DFT results

With DFT-r2SCAN, we obtain for orthorhombic CuCoZrHf in #38 a maximum integrated spin magnetization within an atomic sphere of 1.05 Bohr magnetons.
Calculations on Sc6Co2Ga in Immm with DFT-r2SCAN yield a maximum integrated spin magnetization within an atomic sphere of 0.39 Bohr magnetons.
With DFT-r2SCAN, we obtain for Ba2YRuO6 in Fm-3m a maximum integrated spin magnetization within an atomic sphere of 1.57 Bohr magnetons. As measured, it has an ordered moment of 2.11 μB (powder, for Ru, 4.2 K, neutron diffraction).
With DFT-r2SCAN, we obtain for orthorhombic Al$_6$TiSc$_5$ in #71 a maximum integrated spin magnetization within an atomic sphere of 0.67 Bohr magnetons.